Simulation summary

compound, symmetry, system, theory, remark, result, expt.
CaCuIn₂, "Cmcm, #63", -, PBEsol, -, magnetic moment 0.00 μB per atom, -
KAg₂In₃, "Cmcm, #63", -, r2SCAN, -, volume 26.2 Å³ per atom, -
Na3BiMg2O6, C2/m, -, r2SCAN, -, density 5.09 g/cm³; cohesive energy 4.19 eV/atom, -
Ag2CdSnTe2Se2, P1, (100) surface, r2SCAN, -, surface energy 0.27 J/m², -
4H-GaSe, -, As dopant on a Se site, "r2SCAN+rVV10, against HSE06's band edges", -, "defect's acceptor level, above the valence-band top 0.09 eV; defect's deepest level, from the nearer band edge 0.09 eV", -
CoPd2, Immm, -, r2SCAN, -, anisotropy field in r2SCAN 5.3 T; magnetic hardness κ in r2SCAN 1.86; bound on the energy product in r2SCAN 116 kJ/m³; magnetisation μ0M in r2SCAN 0.76 T, -
weberite-type Pr₃NbO₇, -, -, "HSE06 with spin-orbit coupling where it matters, at 300 K", without spin-orbit coupling, density-of-states mass of the electrons in HSE06 7.39 mₑ, -
Sc39N34, P-3m1, -, r2SCAN, -, elongation of the equilibrium shape 1; flatness of the equilibrium shape 1.634; mean surface energy of the equilibrium shape 2.08 J/m²; formation energy of a 5 nm particle -1.792 eV per atom, -
(01-12) Sr₃Co₂O₆ surface, "R-3c, #167", -, r2SCAN, may be polar, surface energy 0.97 J/m², -
Ag24InSn7, Imm2, -, r2SCAN, -, formation energy 0.01 eV per atom, -
B35 CoSn, -, -, r2SCAN, -, density 8.62 g/cm³; energy above competing phases 52 meV/atom; cohesive energy 3.94 eV/atom; states at Fermi level 0.51 per eV per atom, -
ZnGaSnBi₃, "Imm2, #44", -, r2SCAN+rVV10, -, volume 33.3 Å³ per atom, -
Sr₃B₂S₆, "C2/c, #15", -, r2SCANh, -, calculated band gap 3.28 eV, -
Ca2MnPt2, Immm, (013) surface, r2SCAN, -, surface energy 1.04 J/m², -
Cd₄Se₃S, "Pmn2₁, #31", Cu dopant on a Cd site, "the study of a defect (r2SCAN+rVV10, against HSE06's band edges, with one trapped carrier's self-interaction removed)", -, "defect's formation energy in mid-gap, under the growth that favours it 0.44 eV", -
Ca7NbSi2N9, P21/m, (13-2) surface, r2SCAN, -, surface energy 1.14 J/m², -
Cs₃ScSe₃, "C2/m, #12", -, "r2SCAN, harmonic", -, "lowest optical phonon at Γ (negative if imaginary) by r2SCAN 27 cm⁻¹; highest phonon at Γ without the LO shift by r2SCAN 318 cm⁻¹; lowest phonon among the waves that double the cell (negative if imaginary) by r2SCAN 12 cm⁻¹; most imaginary phonon (negative, or 0 if there is none) by r2SCAN 0 cm⁻¹; top of the phonon spectrum by r2SCAN 325 cm⁻¹; mean phonon frequency by r2SCAN 101 cm⁻¹", -
KBaIr, "P-3m1, #164", -, r2SCAN, -, density 4.31 g/cm³; energy above competing phases 15 meV/atom; cohesive energy 3.54 eV/atom; states at Fermi level 0.67 per eV per atom, -
CsTlSe, "P4/nmm, #129", -, G0W0@r2SCAN (with r2SCAN's spin-orbit coupling added), -, calculated least direct gap by G0W0 with spin-orbit coupling 1.97 eV; calculated excess of the least direct gap over the band gap by G0W0 with spin-orbit coupling 0.00 eV, -
CaBi₂Nb₂O₉, "Cmc2₁, #36", -, r2SCAN, -, volume 13.4 Å³ per atom, -
YN, "F-43m, #216", -, HSE06, -, calculated least direct gap 3.25 eV; calculated band gap with spin-orbit coupling 3.01 eV, "YN (Fm-3m): smallest direct gap 1.45 eV (powder, optical absorption edge), band gap 1.5 eV"
Ag₃ZnAl₂, "Pmmn, #59", -, r2SCAN+rVV10, -, formation energy -0.04 eV per atom, -
(110) PbMg₈Hg₁₆Cd₇S₃₂ surface, "I-42m, #121", -, r2SCAN, -, surface energy 0.36 J/m², -
SrBi₅O₉, "P1, #1", -, r2SCAN+rVV10, -, barrier to sliding 11.55 meV/Å², -